First-principles data

In2Ga3AlP6 in Cm, #8, ε_[010] = -3%, uniaxial; PET-OMAD-S (machine-learned potential); V/N: 22 Å^3/atom
spinel Sn2SiN4; GGA-PBEsol; V/N: 11 Å^3/atom
Hf2Ag in I4/mmm, #139; r2SCAN+SOC; V/N: 20 Å^3/atom
21R-silicon carbide, ε_[0001] = +1.5%, uniaxial; non-SCC DFTB (tight binding); V/N: 11 Å^3/atom [experiment: unstrained SiC (P3m1): volume = 10.34 Å³/atom (diffraction)]
TiMoSe2Te2 in P-6m2; LDA; V/N: 22 Å^3/atom
Al3As2Sb in P3m1, #156, ε_[1-100] = -0.75%, uniaxial; SevenNet-l3i5 (machine-learned potential); V/N: 26 Å^3/atom
MnFeNi in P3m1, #156, ε_[0001] = -1.5%, uniaxial; GGA-PBE; V/N: 11 Å^3/atom
TaW6 in Fmmm, +1% biaxial strain in the (010) plane; EAM (force field); V/N: 16 Å^3/atom
LuV4Ag3O12 in C2/m; PBE+U; V/N: 11 Å^3/atom
In4AsSb3 in P-43m; PET-OMat-S (machine-learned potential); V/N: 35 Å^3/atom
TiMoN2 in P63/mmc, at 4 GPa; r²SCAN; V/N: 10 Å^3/atom
Ca5Ge3H in I4/mcm, #140; GGA-PBE; V/N: 24 Å^3/atom
Si2CGe in P-4m2; LDA; V/N: 15 Å^3/atom
PrCoAl4 in Pmma, #51; GGA-PBE; V/N: 18 Å^3/atom
NaSbF4 in R-3m; RPBE; V/N: 16 Å^3/atom [experiment: NaSbF4 (P21/c): volume = 15.89 Å³/atom (diffraction)]
NiAs-type BiNi; GGA-PBEsol; V/N: 19 Å^3/atom
Li8ZrO6 in R-3, #148, 9 GPa; PET-MAD-S 1.6 (machine-learned potential); V/N: 8 Å^3/atom
Rh3Pb2S2 in R-3m, #166; MACE-MPA-0 (machine-learned potential); V/N: 19 Å^3/atom
ordered Hf0.75Ti0.25N in Pm-3m, #221; GGA-PBE; V/N: 11 Å^3/atom
SnGe2Te3 in Immm, #71; GGA-PBEsol; V/N: 27 Å^3/atom
GeSi2N4 in P21/m, #11, 5 GPa; GGA-PBEsol; V/N: 11 Å^3/atom
spinel CdCr2S4 in Fd-3m, +0.75% biaxial strain in the (001) plane; GGA-PBE; V/N: 20 Å^3/atom [experiment: unstrained CdCr2S4 (Fd-3m): volume = 19.05 Å³/atom (diffraction)]
cubic perovskite barium titanate, ε_[001] = -1%, uniaxial; GGA-PBE; V/N: 13 Å^3/atom [experiment: unstrained BaTiO3 (Pm-3m): volume = 12.86 Å³/atom (diffraction)]
Pd3In2AlI2 in I-4m2, #119; PBE+D3(BJ); V/N: 23 Å^3/atom
Mn2FeV2O8 in Cmce, #64; PBE+U; V/N: 12 Å^3/atom
SnCdGe2N4 in Cm, #8; GGA-PBEsol; V/N: 13 Å^3/atom
Li4In2SbAs in P4/mmm; revPBE; V/N: 20 Å^3/atom
GeSb2Se2Te2 in Imm2, #44; GGA-PBEsol; V/N: 29 Å^3/atom
Ni3Al4 in C2/m, #12, -1.2% equibiaxial strain in (100); GGA-PBEsol; V/N: 14 Å^3/atom
HfNiGe2 in Pmc21, #26; GGA-PBE; V/N: 17 Å^3/atom
TiCu in R-3m, #166; GGA-PBEsol; V/N: 14 Å^3/atom [experiment: TiCu (P4/mmm): volume = 14.08 Å³/atom (diffraction)]
In3GaBi4 in P-43m; CHGNet 0.3.0 (machine-learned potential); V/N: 38 Å^3/atom